At the DFT-r2SCAN level, ordered CoAs₀.₅P₀.₅ [Pmn2₁] shows a partial DOS of Co 3d states at EF per eV and Co atom of 0.42, a partial DOS of As 4s states at EF per eV and As atom of 0.038, a partial DOS of As 4p states at EF per eV and As atom of 0.17 and a partial DOS of P 3p states at EF per eV and P atom of 0.15.
According to r2SCAN+rVV10, SiAsS [P-1] has an elastic stiffness constant C45 of 0.1 GPa, an elastic stiffness constant C46 of 0.7 GPa and an elastic stiffness constant C56 of -1.9 GPa.
At the r2SCAN+U level, Li₃FeV(PO₄)₂(OH)₂ [P1] shows a principal EFG component Vzz at the Fe site of 19.1 ×10²¹ V/m², a Fe-site field-gradient asymmetry parameter of 0.19, a principal EFG component Vzz at the V site of -7.74 ×10²¹ V/m², a V-site field-gradient asymmetry parameter of 0.66, a V quadrupolar coupling magnitude of 9.73 MHz and a frequency of the uppermost V NQR line of 1.99 MHz.
According to r2SCAN+rVV10, Ba₂SiTe₄ [P2₁/m] has a number of electrons in occupied 5p states per Ba atom of 6.0, a barium 5p band centre (filled states only, valence band top at zero) of -13.31 eV, a number of electrons in occupied 3p states per Si atom of 2.5, a number of electrons in occupied 5s states per Te atom of 1.8, a tellurium 5s band centre (filled states only, valence band top at zero) of -10.44 eV and a number of electrons in occupied 5p states per Te atom of 4.9.
At the DFT-r2SCAN level, La₂ZrAu₃Al₄ [P4̄m2] shows a bare Drude plasma energy of 3.13 eV, a lowest bare plasma energy over all polarisations of 1.71 eV, an energy of the lowest-lying plasmon of 13.43 eV, a localised surface plasmon Q factor (−ε1/ε2) for 633 nm light of 0.27, an opaque-surface solar absorptance α_sol of 41 % and a light transmittance τv of a 10 nm layer of 29 %.
In experiments on CeFe9Si4 (I4/mcm), the net moment is 0.407 μB/atom (with an Fe₃Si impurity's share subtracted, at 10 K, by magnetometry in 7 T). According to DFT-r2SCAN, CeFe₉Si₄ [I4/mcm] has a magnetic polarization J of 1.27 T and a degree of spin polarisation at the Fermi energy of -14 %.
According to r2SCAN+rVV10, Au₂SnBi [R3m] has an imaginary part of the interband dielectric function at 0.5 eV of 44, an imaginary part of the interband dielectric function at 0.75 eV of 66, an imaginary part of the interband dielectric function at 1 eV of 66, an imaginary part of the interband dielectric function at 1.25 eV of 46, an imaginary part of the interband dielectric function at 1.5 eV of 38 and an imaginary part of the interband dielectric function at 2 eV of 25.
According to DFT-r2SCAN, FeNiRh2 [P4/mmm] has an abs. cross section per particle volume (small sphere in water, 400–700 nm) of 9.6 μm²/μm³ and an abs. cross section per particle volume (small sphere in water, 700–1350 nm) of 3.2 μm²/μm³.